Calculated properties

[DFT (PBEsol)] YSe [Immm]: volume = 23.0 Å³/atom [lab value: YSe (Fm-3m): volume 23.76 Å³/atom (diffraction)]
[PBE0@PBE] hafnium zirconium selenide (Hf2ZrSe6) [P-31m]: theoretical energy band gap = 1.65 eV
[DFT (PBEsol)] Ru-Co-Sn compound Ru2CoSn [Fm-3m], neutral Sn(Co) center, 32-atom host supercell: DOS within ~0.4 eV of EF = 1.199 states/eV per atom, spin polarization near EF = -24.21 %, total magnetic moment per cell = 19.16 μ_B, largest local spin magnetic moment μ_spin = 1.860 μ_B
[DFT (PBEsol)] (100)-oriented Ga3As2Sb surface [Imm2], t_film = 8.2 Å: γ_surf = 0.61 J m-2
[DFT-LDA] Zn2SSe [P-4m2], neutral S(Se) center, supercell size: 32 atoms, reference: pure elements (remark: doubtful: it includes the strain energy of another functional's geometry): formation energy = -0.31 eV
[PET-MAD-S 1.6 (machine-learned potential)] Sr-La-Bi compound SrLaBi [I4/mmm], (100) facet, t_film = 9.8 Å: γ_surf = 0.67 J m-2
[PET-MAD-S 1.6 (machine-learned potential)] Ti-Ga-Al compound Ti6GaAl5 [C2/m], (001) facet, t_film = 5.9 Å: γ_surf = 1.93 J m-2
[DFT (PBEsol)] tungsten ruthenium oxide (WRuO4) [P-421m]: compression modulus = 290 GPa
[DFT (r2SCAN)] VNbTa2Ti2C6 [Amm2]: theoretical energy band gap = 0.00 eV
[HSE06@PBE] Al2In3P2As3 [Cm]: theoretical Eg (direct) = 1.535 eV
[DFT (PBE)] HfZrGe2O8 [I-4], Ga substituting for Ge (site 1 of 2), 1 in 4: largest local spin magnetic moment μ_spin = 0.097 μ_B
[HSE06@PBE] Sb4SeTe5 [P1], neutral V(Te) center (site 5 of 5), 30-atom host supercell: theoretical maximum gap around the Fermi energy = 0.680 eV, theoretical gap between the highest occupied and lowest unoccupied levels = 0.680 eV
[MACE-MPA-0 (machine-learned potential)] Cd4SeS3 [Pm-3m]: elastic-constant Debye temperature TD = 268.0 K
[DFT-LDA] CdSiNSb [P3m1], (11-20) surface, 7.8 Å film: electron affinity χ = 4.00 eV
[GFN1-xTB (tight binding)] Mo2WS4Se2 [P3m1], neutral V(Se) center (next to 3 Mo), 36-atom host supercell (remark: doubtful: it relaxed to a cell whose proportions differ from the given one's by over 8%): theoretical gap between the highest occupied and lowest unoccupied levels = 0.110 eV
[vdW-DF-cx] Ag-Al compound AgAl3 [C2/m], (001) facet, t_film = 14.9 Å: electron work function = 4.11 eV
[rev-vdW-DF2] niobium molybdenum selenide (NbMoSe4) [P-6m2]: unit-cell parameter a = 3.385 Å, c-axis lattice parameter = 12.66 Å
[MS2] MgZnSn2O6 [R3] (remark: doubtful: it includes the strain energy of another functional's geometry): formation energy = -1.87 eV/atom
[DFT (PBE)] PtSi (platinum silicide), slab model of the (100) surface, ~11 Å thick: DOS within ~0.2 eV of EF = 0.276 states/eV per atom
[DFT (PBE)] iridium nickel silicide (IrNiSi2) [Pmc21], (010) facet, t_film = 6.0 Å: avg. NN distance rNN = 2.300 Å, separation of the film's two opposite outermost atomic planes = 4.865 Å, shortest interatomic distance d_min = 2.300 Å
[rev-vdW-DF2] Cr2F3Cl3 [R3], sheet, 2 layers (remark: doubtful): electron affinity χ = 5.00 eV
[PET-OMAD-S (machine-learned potential)] InSbTe3, As(Te) center (next to 3 In and 3 Sb) in a sheet, on 1 of 12 sublattice sites: substitutional energy = 0.83 eV
[DFT (PBEsol)] Li (lithium metal) [Fm-3m]: volume = 20.4 Å³/atom [lab value: volume 21.35 Å³/atom (diffraction)]
[SevenNet-l3i5+D3(BJ) (machine-learned potential)] NbTaScLaO8 [I-4] (remark: doubtful: the cell and its end members may not have kept one structure): ΔE_mix vs. I-4 LaScNb2O8 and I-4 LaScTa2O8 = 0.769 meV/atom